Simulation summary

r2SCAN+D3(BJ) predicts that MgSnSSe (space group R3m) (remark: doubtful: it includes the strain energy of another functional's geometry) has a formation energy of -0.97 eV per atom.
PBE predicts that BiTaSe4 (space group Cmmm) has a volume of 28.8 Å³ per atom.
r2SCAN+D3(BJ) gives a free-standing 2D crystal of ZnCl2 (under an in-plane biaxial strain of -2%) an energy relative to the unstrained cell of 8.094 meV/atom and a mean in-plane stress, positive in tension of -1.440 N/m.
PBE predicts that Cr2AuPb2 (space group I41/amd) has a lattice constant a of 5.008 Å and a lattice constant c of 18.54 Å.
PBE+D3(BJ) gives Mo3VS8 (space group P-6m2) a volume of 17.1 Å³ per atom.
r2SCAN predicts that Ga3P2Sb (space group P3m1) (biaxially strained by -3% in the (0001) plane) has an energy relative to the unstrained cell of 23.41 meV/atom and a mean in-plane stress, positive in tension of -5.581 GPa.
GW (G0W0@PBE) gives B4 MgO a calculated band gap of 5.67 eV. When MgO (Fm-3m) is measured, the band gap is 7.8 eV.
PET-OMat-S (machine-learned potential) gives CoCuAl2 (space group P4/mmm) a bulk modulus of 140 GPa.
PET-OMat-S (machine-learned potential) predicts that HfTaCSi (space group R3m) has a bulk modulus of 177 GPa.
LDA predicts that ordered In0.5Ga0.5S0.5Se0.5 (space group Pm) has a hole mass (harmonic mean over directions) of 0.167 m_e.
TPSS gives PbAl2TiO6 (space group P4/mmm) (remark: doubtful) an electron effective mass of 1.13 electron masses.
HSEsol gives InMnCl3 (space group R3m) (remark: not the ground state) a largest spin moment on one atom of 4.559 μB.
PBE predicts that LaPd2As2 (space group I4/mmm) has a density of 8.367 g/cm³, a mean distance to the nearest neighbour of 2.710 Å, a lattice constant a of 4.346 Å, a lattice constant c of 10.54 Å and a mean distance from the La site to its 16 nearest neighbours of 3.371 Å.
PBE gives a free-standing 2D crystal of GeBi2Te4 (under an in-plane biaxial strain of +2%) (remark: doubtful) an electron affinity of 4.58 eV.
EAM (force field) predicts that CoFeNi2 (space group P4mm) has a volume of 11.1 Å³ per atom.
PBEsol gives rhombohedral FeF3 ([11-20]–[1-100] shear strain: +2.25%) (remark: doubtful) an electron effective mass of 5.17 electron masses.
PBE gives Mg2Ag3In3 (space group P-6m2) (+2.4% biaxial strain in the (0001) plane, other dimensions held) a mean distance to the nearest neighbour of 3.014 Å, a shortest distance from Mg to its first shell of neighbours of 2.974 Å and a longest distance from Mg to its first shell of neighbours of 3.255 Å.
PBEsol predicts that Fe6GaSn (space group P4/mmm) (at 5 GPa) has a change in volume of -2.422 %.
PBEsol gives Li2VBiO6 (space group R3) (+1% biaxial strain in the (0001) plane) a volume of 11.2 Å³ per atom.
PBEsol predicts that a sheet of AgGaSSe (remark: doubtful) has a work function of 4.84 eV.
PBE gives vacancy-ordered double perovskite K2SnCl6 (space group Fm-3m) (remark: doubtful: it includes the strain energy of another functional's geometry) an energy relative to the P4/mnc structure of 6.15 meV/atom.
PBE predicts that HfTa2O6 (space group P-3m1) (in the unit cell of HfZr2O6) has a calculated band gap of 0.00 eV.
LDA gives Sc6CoTe2 (space group P-62m) a calculated band gap of 0.00 eV.
GW (G0W0@PBEsol) predicts that wurtzite CuCl (space group P63mc) has a calculated smallest direct gap of 1.469 eV. Experimentally, CuCl (F-43m) has a band gap of 3.31 eV.
WC predicts that ErS (space group Fm-3m) (ε_[001] = +1.2%, uniaxial) (remark: not the ground state) has a magnetic moment of 1.10 μB per atom.
HSE06 gives wurtzite InAs a calculated band gap of 0.25 eV. Experiment gives InAs (wurtzite, P63mc) a band gap of 0.48 eV (nanostructure, 10 K, polarized photocurrent spectroscopy).
optB88-vdW predicts that hcp Zr has a volume of 23.4 Å³ per atom. As measured, Zr (P63/mmc) has a volume of 23.28 Å³/atom (diffraction).
Stillinger-Weber (force field) gives Cd3Hg3S4Se2 (space group P3m1) (remark: without LO-TO splitting) a highest zone-center phonon of 368 cm⁻¹.
PBE gives ordered Ga0.5Al0.5N (space group P3m1) a static dielectric constant of 9.8.
HSE06 predicts that ordered In0.6Al0.4P0.8Sb0.2 (space group Cm) has a calculated smallest direct gap of 1.598 eV.
PBE gives ZrO2 (space group P42/nmc) (+1.5% biaxial strain in the (001) plane) an energy relative to the unstrained cell of 7.949 meV/atom and a mean in-plane stress, positive in tension of 7.519 GPa.
PBEsol gives Na2MgC2O6 (space group R-3) a static dielectric constant of 7.1.